crystal & symmetry & case & functional & remark & result & observed \\
\hline
SnZrS$_4$ & - & nanosheet & GGA-PBE & - & E$_{vac}$ − E$_{VBM}$ 6.60 eV & - \\
AlHf$_6$C$_7$ & R-3m & - & SevenNet-0 (machine-learned potential) & without LO-TO splitting & highest Γ-point phonon frequency 737 cm⁻¹ & - \\
NiPt & R-3m & - & GGA-PBEsol & - & average DOS within approximately ±0.2 eV of the Fermi level 1.545 states/eV per atom; avg. Fermi velocity v$_F$ 3.222 10⁵ m/s; spin polarization near the Fermi level -68.88 %; maximum atom-resolved spin moment 0.830 Bohr magnetons & Ni0.5Pt0.5 (alloy, Fm-3m): ordered moment = 0.28 μB (for Ni, magnetic diffuse neutron scattering) \\
B3 beryllium monosulfide & - & +1.5% [001] uniaxial strain, lateral dimensions fixed & GGA-PBEsol & - & E$_{strain}$ 1.529 meV/atom; σ (uniaxial, tension positive) 2.360 GPa & - \\
Ge$_4$SSe$_3$ & Pm & under biaxial strain of -0.5% in the (001) plane & vdW-DF-cx & - & calculated bandgap energy 0.66 eV & GeS0.25Se0.75 (alloy, Pnma): band gap = 1.27 eV (nanostructure, diffuse reflectance) \\
Al$_2$B$_3$N$_4$P & R3m & - & LDA & - & average DOS within approximately ±0.2 eV of the Fermi level 0.063 states/eV per atom & - \\
NiFe$_5$ & Cmmm & at 7.5 GPa & LDA (VWN) & - & calculated bandgap energy 0.00 eV & - \\
wurtzite BeTe & P63mc & -2.25% biaxial strain in the (0001) plane, other dimensions held & vdW-DF-C09 & - & E$_{strain}$ 10.43 meV/atom; avg. in-plane stress (+ = tension) -2.498 GPa & - \\
PbSi$_3$CGe$_3$ & R3m & - & GFN1-xTB (tight binding) & - & volume 21.2 Å^3/atom & - \\
In2SeS & R3m & +1.5% biaxial strain in the (0001) plane & PET-OMAD-S+D3(BJ) (machine-learned potential) & - & volume 26.4 Å^3/atom & - \\
NiCoRuSi$_6$ & P3m1 & - & PET-OMat-S (machine-learned potential) & without LO-TO splitting & highest Γ-point phonon frequency 361 cm⁻¹ & - \\
SnZn$_4$GeSi$_2$N$_8$ & P1 & - & GGA-PBE & - & a-axis lattice constant 5.232 angstrom; length of lattice vector b 5.481 angstrom; cell parameter along the c axis 6.500 angstrom; density 5.534 g/cm3; mean NN distance 1.869 angstrom; min. Sn–1NN distance 2.035 angstrom & - \\